How well do first-principles methods describe Nd3Co13B2 (P6/mmm)?

Lattice constant c
- lab: 10.846 Å (298 K)
- lab: 10.784 Å (298 K)
- lab: 10.877 Å (295 K)
- calculated, PBE: 10.74 Å

Lattice constant a
- lab: 5.088 Å (298 K)
- lab: 5.072 Å (X-ray diffraction)
- calculated, PBE: 5.069 Å

Volume
- lab: 13.35 Å³/atom (diffraction)
- calculated, PBE: 13.28 Å³/atom
- calculated, r2SCAN: 13.27 Å³/atom